Computed values

As measured, YIr (Pm-3m) has a volume of 19.65 Å³/atom (diffraction).
Q: What does r2SCAN meta-GGA give for YIr (P6_3/mmc)?
A: The mean atomic volume is 22.9 Å³/atom.